DFT results

According to SevenNet-0 (machine-learned potential), Ti3Sb (space group Pm-3n, #223) (-1.6% uniaxial strain along [001]) has a mean atomic volume of 17.7 Å³/atom. When unstrained Ti3Sb (Pm-3n) is measured, the volume is 17.76 Å³/atom (diffraction). At the PET-OMat-S (machine-learned potential) level, In4N3As (space group Pmm2, #25) (at 5 GPa) shows a mean atomic volume of 17.9 Å³/atom. According to LDA, SnGe2Te3 (space group I4/mmm, #139) has a mean atomic volume of 27.3 Å³/atom. According to SevenNet-l3i5 (machine-learned potential), YSc2N3 (space group Immm, #71) (+1% uniaxial strain along [100]) has a mean atomic volume of 12.8 Å³/atom. At the PBEsol level, pre-perovskite PbTiO3 (space group I4/m) shows a mean atomic volume of 14.5 Å³/atom. In experiments on it, the volume is 14.65 Å³/atom (293 K, diffraction). According to PET-OMAD-S (machine-learned potential), Sc4Se3Te3 (space group Pm) has a mean atomic volume of 23.1 Å³/atom. At the vdW-DF-cx level, D0a NbNi3 shows a mean atomic volume of 12.0 Å³/atom. When it is measured, the volume is 12.32 Å³/atom (diffraction). At the SevenNet-0 (machine-learned potential) level, Sb (space group P63/mmc, #194) shows a mean atomic volume of 27.6 Å³/atom. In the lab, it shows a volume of 25.11 Å³/atom (diffraction). According to PW91, AgCuNiSn (space group F-43m) (+0.5% biaxial strain in the (001) plane) has a mean atomic volume of 15.5 Å³/atom. At the PBE level, SrNi9P5 (space group P63/mmc, #194) shows a mean atomic volume of 13.2 Å³/atom. At the SevenNet-l3i5 (machine-learned potential) level, ordered Ge0.5Si0.5N (space group Ima2, #46) (at 2.5 GPa) shows a mean atomic volume of 11.7 Å³/atom. At the LDA level, HfMoN (space group P3m1, #156) shows a mean atomic volume of 13.2 Å³/atom. At the r2SCAN level, Sc2C (space group P-3m1, #164) shows a mean atomic volume of 18.1 Å³/atom. At the GFN1-xTB (tight binding) level, 10H-SiC (space group P3m1, #156) (at 15 GPa) shows a mean atomic volume of 10.6 Å³/atom. Measurements on SiC (P3m1) at ambient pressure find a volume of 10.34 Å³/atom (diffraction). At the PET-OMat-S (machine-learned potential) level, PbGe (space group F-43m, #216) (+2.25% biaxial strain in the (110) plane) shows a mean atomic volume of 34.5 Å³/atom. At the PBE+U level, LiNiFeF6 (space group P321, #150) shows a mean atomic volume of 11.2 Å³/atom.